compound  symmetry  system  functional  cell volume per atom [Å³ per atom]  measured
Cd2Mn3O8  C2/m  -  r²SCAN+U  11.3  volume 11.22 Å³/atom (diffraction)
beta-quartz silicon dioxide  -  -  r²SCAN  13.7  volume 13.23 Å³/atom (diffraction)
Sr4MgFe3O12  Im-3m  -  r²SCAN  11.3  -
Cr5N6  P6_3/mcm  -  r²SCAN  8.7  -
Ba2NbS4  I4/mmm  -  r²SCAN  26.3  -
rocksalt indium(III) arsenide  -  -  r²SCAN+rVV10  22.6  InAs (F-43m): volume 27.79 Å³/atom (diffraction)
Ni32C  Pm-3m  NSP calculation  r²SCAN  10.3  -
HfZr32Te31  Cm  -  r²SCAN  24.8  -
Y2Pd2Ge3  Cmcm  -  r²SCAN  19.1  -
Hf4BN3  I4/mmm  -  r²SCAN+rVV10  12.0  -
VMnCoGa  P-43m  -  r²SCAN  12.3  -
ZnPt(CN)4 (zinc platinocyanide)  P4_2/mcm  -  r²SCAN  19.3  -
Pd7TlGe2  I4/mmm  -  r²SCAN  16.4  -
Ba3Bi4O12  Im-3m  -  r²SCAN+rVV10  16.3  -
MnFe4Si3  Cmcm  -  r²SCAN  11.7  -
BaAg2SnS4  I222  -  r²SCAN  25.4  volume 24.78 Å³/atom (diffraction)